gallium chromium vanadium oxide GaCrVO6 in P42nm by DFT-HSE06 -> maximum magnitude of the atomic-sphere moment μ(Cr) 1.73 μ_B
Sr3IO7 in Cm by DFT-HSE06 -> maximum magnitude of the atomic-sphere moment μ(O) 0.85 μ_B
CuNiTeO6 in P42nm by DFT-HSE06 -> maximum magnitude of the atomic-sphere moment μ(Cu) 1.12 μ_B, maximum magnitude of the atomic-sphere moment μ(Ni) 0.94 μ_B, maximum magnitude of the atomic-sphere moment μ(O) 0.12 μ_B
lanthanum molybdenum oxide La3MoO7 in Cmcm by DFT-HSE06 -> maximum magnitude of the atomic-sphere moment μ(Mo) 0.53 μ_B
cerium uranium oxide CeU2O6 in P-3m1 by DFT-HSE06 -> maximum magnitude of the atomic-sphere moment μ(U) 1.44 μ_B, maximum magnitude of the atomic-sphere moment μ(Ce) 0.66 μ_B
Y3Fe4GaO12 in I-42d by DFT-HSE06 -> maximum magnitude of the atomic-sphere moment μ(Fe) 4.04 μ_B
cesium rubidium iridium oxide Cs2RbIrO4 in I-4m2 by DFT-HSE06 -> maximum magnitude of the atomic-sphere moment μ(Ir) 0.69 μ_B, maximum magnitude of the atomic-sphere moment μ(O) 0.22 μ_B
rubidium strontium cobalt bromide RbSrCo2Br8 in P-1 by DFT-HSE06 -> maximum magnitude of the atomic-sphere moment μ(Co) 2.63 μ_B, maximum magnitude of the atomic-sphere moment μ(Br) 0.33 μ_B
Na2UTaO6 in P4mm by DFT-HSE06 -> maximum magnitude of the atomic-sphere moment μ(U) 0.87 μ_B
Ba7Fe(BO3)6 in R-3 by DFT-HSE06 -> maximum magnitude of the atomic-sphere moment μ(Fe) 4.05 μ_B
Rb2TaBr4Cl2 in C2/m by DFT-HSE06 -> maximum magnitude of the atomic-sphere moment μ(Ta) 0.54 μ_B
Cu3Se2 in P-421m by DFT-HSE06 -> maximum magnitude of the atomic-sphere moment μ(Se) 0.16 μ_B, maximum magnitude of the atomic-sphere moment μ(Cu) 0.15 μ_B
bismuth iron oxide BiFeO3 in C2/c by DFT-HSE06 -> maximum magnitude of the atomic-sphere moment μ(Fe) 3.99 μ_B [experiment: BiFeO3 (R3c): ordered moment = 3.9 μB (for Fe, give or take 0.2, including the spin that spreads onto neighbouring oxygen, at 5 K, by inelastic neutron scattering, on a single crystal)]
Cs3KAg2F9 in P-3m1 by DFT-HSE06 -> maximum magnitude of the atomic-sphere moment μ(Ag) 0.76 μ_B, maximum magnitude of the atomic-sphere moment μ(F) 0.20 μ_B
strontium cadmium cobalt fluoride SrCdCoF6 in P-31c by DFT-HSE06 -> maximum magnitude of the atomic-sphere moment μ(Co) 2.66 μ_B
rubidium chromium iodide RbCrI3 in C2/c by DFT-HSE06 -> maximum magnitude of the atomic-sphere moment μ(Cr) 3.70 μ_B